{"formula": "B1 PbTe", "case": "-1% biaxial strain in the (001) plane", "xc": "PBE0@PBE", "computed smallest direct gap [eV]": 1.524, "experimental value": "unstrained PbTe (rocksalt, Fm-3m): smallest direct gap 0.32 eV (300 K, direct)"}
{"formula": "CsCdF2I", "sg": "Pmmm, No. 47", "case": "+0.5% biaxial strain in the (001) plane", "xc": "PBE0@PBE", "computed smallest direct gap [eV]": 3.998}
{"formula": "ordered AlAs0.4Sb0.6", "sg": "I-4m2, No. 119", "xc": "PBE+D3(BJ)", "computed smallest direct gap [eV]": 0.912}
{"formula": "CdHgZn2S4", "sg": "P3m1, No. 156", "case": "+1% biaxial strain in the (10-10) plane", "xc": "HSE06@PBE", "computed smallest direct gap [eV]": 1.714}
{"formula": "NaYSe2", "sg": "R-3m, No. 166", "xc": "PBE0@PBE", "computed smallest direct gap [eV]": 4.585}
{"formula": "Sn3S5Se", "sg": "P3m1, No. 156", "xc": "HSE06", "computed smallest direct gap [eV]": 1.984}
{"formula": "Cs2HfCl3Br3", "sg": "R3m", "case": "at 3 GPa", "xc": "HSE06", "computed smallest direct gap [eV]": 4.328}
{"formula": "Al7N2P3As2", "sg": "Imm2, No. 44", "xc": "SCAN", "computed smallest direct gap [eV]": 0.633}
{"formula": "Si2N2O", "sg": "Cmc21", "xc": "LDA", "computed smallest direct gap [eV]": 4.777}
{"formula": "Al2TaNbO8", "sg": "Immm", "xc": "GGA-PBE", "computed smallest direct gap [eV]": 1.584}
{"formula": "Sn2S3Se", "sg": "P3m1", "xc": "rev-vdW-DF2", "computed smallest direct gap [eV]": 0.887}
{"formula": "cubic BaTiO3", "sg": "Pm-3m, No. 221", "case": "started as Pm-3m", "xc": "GW (G₀W₀@LDA)", "computed smallest direct gap [eV]": 3.262, "experimental value": "band gap 3.41 eV (thermal gap from high-temperature equilibrium conductivity (above 600 C), conductivity minimum vs PO2)"}
{"formula": "HfZrGe2O8", "sg": "P422, No. 89", "xc": "GGA-PBE", "computed smallest direct gap [eV]": 3.799}
{"formula": "ordered Ge0.5Si0.5O2", "sg": "F-43m, No. 216", "case": "on the lattice of SnSiO4", "xc": "B3LYP", "computed smallest direct gap [eV]": 3.897}
{"formula": "K2BaSnO4", "sg": "C2/m, No. 12", "xc": "GGA-PBEsol", "computed smallest direct gap [eV]": 1.779}
{"formula": "TiWO5", "sg": "Cc, No. 9", "case": "+0.8% biaxial strain in the (100) plane", "xc": "PBE+U", "computed smallest direct gap [eV]": 2.170}
{"formula": "wurtzite MgS", "sg": "P63mc", "xc": "LDA", "computed smallest direct gap [eV]": 3.205}
{"formula": "As2Se3", "case": "2D form, +2.4% uniaxial strain along a shortest lattice vector, other dimensions held", "xc": "HSE06+D3(BJ)", "computed smallest direct gap [eV]": 1.239}
{"formula": "KScO2", "sg": "R-3m", "case": "+1.6% biaxial strain in the (0001) plane, other dimensions held", "xc": "PW91", "computed smallest direct gap [eV]": 4.081}
{"formula": "AlN", "sg": "F-43m", "case": "+1% biaxial strain in the (111) plane", "xc": "LDA", "computed smallest direct gap [eV]": 3.942, "experimental value": "AlN (F-43m): smallest direct gap 5.93 eV (film, spectroscopic ellipsometry)"}
{"formula": "InGa2N3", "sg": "P3m1", "case": "+4.5% shear strain between [11-20] and [0001]", "xc": "HSE06@PBE", "computed smallest direct gap [eV]": 1.335}
{"formula": "rutile HfO2", "xc": "LDA", "computed smallest direct gap [eV]": 3.694, "experimental value": "HfO2 (phase not stated): smallest direct gap 5.9 eV"}
{"formula": "β-cristobalite SiO2", "sg": "I-42d, No. 122", "xc": "HSE06@PBE", "computed smallest direct gap [eV]": 7.540, "experimental value": "SiO2 (P42/mnm): optical gap 8.75 eV (single crystal, 290 K, optical absorption threshold)"}
{"formula": "wurtzite BeTe", "sg": "P63mc", "case": "-1.5% biaxial strain in the (0001) plane", "xc": "HSEsol", "computed smallest direct gap [eV]": 3.642, "experimental value": "unstrained BeTe (F-43m): smallest direct gap 4.1 eV (298 K)"}